Simulation summary

compound & space group & system & functional & remark & result & experimental value \\
\hline
tantalum molybdenum selenide (TaMoSe$_4$) & - & Bi replacing Ta in a sheet, 16.7% Bi & RPBE & - & density of states within about 0.4 eV of the Fermi energy 0.417 states/eV per atom & - \\
WMo2 & Fmmm & (001) surface, 6.7 Å film & DFT-PBE & doubtful: it includes the strain energy of another functional's geometry & γ$_{surf}$ 3.05 J m⁻² & - \\
hexagonal Na$_3$Sb & P6$_3$/mmc, no. 194 & Ca replacing Na (11-fold site), 1 in 18 & PBE+D3 & doubtful: it includes the strain energy of another functional's geometry & substitutional energy -0.17 eV & - \\
MgSnN2 & R3m & (11-20) surface, 8.4 Å film & DFT (LDA) & - & calculated smallest valence-to-conduction band gap at the same k-point 0.231 eV & bulk MgSnN2 (alloy, Fm-3m): band gap = 2.3 eV \\
c-BP & - & (110) face, 11.3 Å film & WC & - & calculated smallest valence-to-conduction band gap at the same k-point 1.046 eV & BP (F-43m): smallest direct gap = 4.25 eV (film, photo- and electroreflectance) \\
reidite (ZrSiO$_4$) & - & (001) face, 5.3 Å film & DFT-PBE & - & mean nearest-neighbour distance 1.747 angstrom; film thickness measured between the outermost atomic centers 4.327 angstrom; shortest interatomic distance 1.678 angstrom & - \\
B1 PbSe & - & - & PET-OMAD-S (machine-learned potential) & - & V/N 28.4 A^3/atom & volume = 28.71 Å³/atom (diffraction) \\
3C-SiC & F-43m & (110) surface, 4.6 Å film, hydrogen-capped & DFT (LDA) & - & E$_{vac}$ − E$_{VBM}$ 5.41 eV & - \\
TiCoNi2Al2 & Amm2 & (010) surface, 8.1 Å film & DFT (r2SCAN) & - & mean nearest-neighbour distance 2.357 angstrom; film thickness measured between the outermost atomic centers 6.303 angstrom; shortest interatomic distance 2.260 angstrom & - \\
scandium aluminum oxide (ScAl$_3$O$_6$) & R3, no. 146 & - & MACE-MPA-0 (machine-learned potential) & - & isotropic shear modulus μ (Hill approximation) 112.4 GPa; Young's modulus (Voigt–Reuss–Hill average) 285.0 GPa; second-order elastic constant C$_{11}$ 392.9 GPa; second-order elastic constant C$_{12}$ 158.7 GPa; second-order elastic constant C$_{13}$ 107.2 GPa; second-order elastic constant C$_{33}$ 325.2 GPa & - \\
W2SeTe3 & Pm & - & rev-vdW-DF2 & - & density of states within about 0.4 eV of the Fermi energy 0.276 states/eV per atom & - \\
hafnium molybdenum nitride (HfMoN$_2$) & P$\bar{6}$m2, no. 187 & - & DFT-PBE & - & density of states within about 0.4 eV of the Fermi energy 0.543 states/eV per atom & - \\